When cubic Hf3N4 is calculated with HISS, the calculated maximum gap around the Fermi energy is 2.445 eV and the calculated electronic gap between occupied and empty levels is 2.445 eV. In the lab, it shows a band gap of 1.8 eV (at an unstated temperature, by x-ray absorption and emission).
When a S atom occupying an I lattice site in SrHOI (P63mc) (1-in-8 replacement) is calculated with HSE06+SOC, the calculated maximum gap around the Fermi energy is 3.695 eV, the calculated electronic gap between occupied and empty levels is 0.000 eV, the total spin moment per cell is 0.994 Bohr magnetons, the largest single-site spin moment (m_max) is 0.497 Bohr magnetons and the magnitude of the largest atomic orbital magnetic moment is 0.016 Bohr magnetons.
When 21R-SiC is calculated with HSE06, the calculated maximum gap around the Fermi energy is 2.772 eV and the calculated electronic gap between occupied and empty levels is 2.772 eV. When it is measured, the band gap is 2.86 eV (21R, 4.2 K, indirect, exciton gap (exciton binding energy not added)).
We ran r2SCAN+D3(BJ)-ATM on a Cd atom occupying a Bi lattice site (site 2 of 4) in a sheet of Bi4Sb2S2Te7 (25% Cd doping) and found that its calculated maximum gap around the Fermi energy is 1.066 eV and its calculated electronic gap between occupied and empty levels is 0.000 eV.
When Pd substituting for Rh in ScRhTe (F-43m) (1 in 8) is calculated with HSE06, the calculated maximum gap around the Fermi energy is 0.866 eV and the calculated electronic gap between occupied and empty levels is 0.000 eV.
When a neutral Bi vacancy in ScTl2BiSe4 (P2/m) (32-atom supercell) is calculated with HSE06, the calculated maximum gap around the Fermi energy is 0.623 eV and the calculated electronic gap between occupied and empty levels is 0.000 eV.
We ran AM05 on Ca5MgS6 (C2/m) and found that its calculated maximum gap around the Fermi energy is 2.422 eV and its calculated electronic gap between occupied and empty levels is 2.422 eV.
When Cd substituting for Zn (site 2 of 2) in BeHgZn2S4 (R3m) (1 in 8) is calculated with HSE06, the calculated maximum gap around the Fermi energy is 1.998 eV and the calculated electronic gap between occupied and empty levels is 1.998 eV.